Computed values

## Mg2GeO4 (No. 164)
r2SCAN results
atomic volume: 11.0 Å^3/atom
measured: Mg2GeO4 (Fd-3m): volume 10.01 Å³/atom (diffraction)

## zinc-blende MgSe (No. 216), ε_biax = +1.2% in the (111) plane
MACE-MPA-0 (machine-learned potential) results
atomic volume: 27.5 Å^3/atom

## Ba2ZrS2Te2 (No. 139)
PBEsol results
atomic volume: 30.4 Å^3/atom

## CaAl2O4 (P21/m), +1.6% biaxial strain in the (001) plane
HSE06 results
atomic volume: 10.6 Å^3/atom
measured: unstrained CaAl2O4 (P21/c): volume 12.76 Å³/atom (diffraction)

## HfTiN2O (I4mm), -1.6% biaxial strain in the (110) plane
BLYP+U results
atomic volume: 16.1 Å^3/atom

## Lu2Al2GaN5 (No. 166)
HSE06 results
atomic volume: 10.5 Å^3/atom

## Al2PSb (No. 156), under uniaxial strain of +3% in the [11-20] direction
r2SCAN results
atomic volume: 25.1 Å^3/atom

## GeSn (No. 51)
PBEsol results
atomic volume: 28.6 Å^3/atom